First-principles data

Calculations on ScAg2In (Fm-3m) with DFT (LDA) yield a cell volume per atom of 17.9 Å³/atom. In the lab, it shows a volume of 18.97 Å³/atom (diffraction). With PET-OMAD-S (machine-learned potential), we obtain for AgScSe2 (#164) (+1.5% biaxial strain in the (0001) plane) a cell volume per atom of 21.1 Å³/atom.